Relaxed structures from a DFT study of Rh on Ti's site in BaTiO3 (P4mm)

They can include metastable forms and reference structures, such as a clean host or a free molecule. Learned potentials proposed many of the starting structures, and made any amorphous part.

A periodic cell (Ba12O36RhTi11, charge -3), relaxed in DD-RSH-CAM:
60
Lattice="-3.972 -7.944 -4.1134 3.972 -7.944 4.1134 -7.944 3.972 4.1134" pbc="T T T"
Ti -5.948 -5.992 -2.141
O -1.993 -8.191 -2.001
O -5.999 -7.897 -1.987
Rh -1.986 -5.963 -2.043
O -8.023 -5.92 -1.973
O -4.178 -5.924 -1.975
Ba -3.948 -7.955 -0.058
O -5.954 -9.903 -0.009
Ba -11.887 -3.96 0.02
Ba -7.987 -3.959 0.013
Ba -3.922 -4.006 -0.038
Ba -0.051 -4.005 -0.047
O -2.02 -13.887 0.14
O -9.947 -6.015 0.092
O -5.99 -5.921 0.145
O -5.928 -2.005 0.104
O -1.958 -9.959 0.163
O -1.979 -1.954 0.18
O -2.026 -5.979 0.332
Ti -9.927 -5.993 1.934
Ti -5.96 -2.047 1.936
Ti -5.899 -9.985 2.039
Ti -1.947 -9.97 1.973
O -3.978 -9.914 2.038
O -5.956 -7.895 2.041
Ti -5.937 -6.004 1.955
O -2.038 -11.861 2.145
O 1.978 -11.677 2.135
O -0.043 -9.879 2.12
O -7.941 -6.016 2.116
Ti -1.954 -6.035 2.072
O -5.932 -3.963 2.107
O 1.966 -4.031 2.14
Ti -1.993 -2.054 2.062
O -7.741 -1.977 2.103
O -3.947 -1.985 2.125
O -0.005 -2.045 2.111
O -5.938 0.039 2.099
O -2.026 -7.956 2.189
O 1.966 -7.885 2.157
O -4.034 -5.972 2.18
O -0.051 -5.973 2.173
O -2.013 -3.953 2.161
O -5.979 -9.913 3.82
Ba -7.974 -3.965 4.036
Ba -7.891 -7.994 4.107
Ba -4.026 -8.001 4.129
Ba 0.035 -7.98 4.118
Ba -3.967 -3.972 4.103
Ba 0.009 -3.978 4.101
Ba -3.951 -0.033 4.093
O -5.986 -5.898 4.243
O -2.014 -5.983 4.255
O -5.985 -1.991 4.261
Ti -1.969 -6.011 6.083
Ti -5.935 -5.935 6.084
O -1.988 -3.963 6.148
Ti -5.921 -1.993 6.074
O -3.975 -5.891 6.238
O -4.035 -1.987 6.159
